First-principles data

compound	symmetry	case	theory	remark	result	measured
ScF3	Pm-3m	-	HSEsol	-	C33 269 GPa; C44 19.2 GPa; C66 19.2 GPa	-
smithsonite (ZnCO3)	R-3c	-	DFT-r2SCAN	-	cohesive energy (Ec) 5.10 eV per atom	-
ScNi	Pm-3m	-	r2SCAN0	-	formation energy from the elements -0.35 eV per atom	formation enthalpy -89.3 kJ/mol, or -0.463 eV per atom (give or take 0.024, by direct synthesis calorimetry)
CoTiO3	R-3	on the r2SCAN+U structure	mTASK	-	computed direct gap Eg^dir 2.17 eV	-
Pt	Fm-3m	-	DFT-PBE	-	C33 306 GPa; C44 57.9 GPa; C66 57.9 GPa	C44 76.5 GPa (single crystal, 300 K)
Sm2Mn3Sb4S12	C2/m	single point on the r2SCAN geometry	DFT-HSE06	4f levels left out	computed bandgap 1.70 eV	optical gap 1.5 eV
NbAu2	P6/mmm	-	PBE+D3	-	formation energy from the elements -0.17 eV per atom	-
rock-salt NaF	Fm-3m	-	rVV10	-	shear modulus (isotropic average) 33.5 GPa; E_iso 82.8 GPa; aggregate Poisson's ratio 0.237; C11 113 GPa; C12 22.0 GPa; C13 22.0 GPa	shear modulus 31 GPa (rocksalt), Young's modulus 79.01 GPa (single crystal), Poisson's ratio 0.24 (cubic, polycrystal, 293 K), C11 97.1 GPa (single crystal), C12 24.3 GPa (villiaumite, single crystal, 298 K)
barite (BaSO4)	-	-	r2SCAN+rVV10	-	computed direct gap Eg^dir 7.10 eV	-
rock-salt NaCl	Fm-3m	-	HSE06+D3	of the electrons alone, at long wavelengths	refractive index (RI) 1.56; refractive index anisotropy (Δn) 0.000	refractive index 1.52 (rock salt, infrared window)
C14 GdRu2	-	-	rev-vdW-DF2	-	spin magnetic moment μS on the gadolinium atom 6.97 μ_B; spin magnetic moment μS on the ruthenium atom 0.13 μ_B	-
CaF2-type CoSi2	-	-	PBE+D3	-	longitudinal velocity of sound 7.57 km/s; shear-wave speed 3.78 km/s; Debye characteristic temperature 542 K	Debye temperature 520 K (calorimetric, low-temperature specific heat)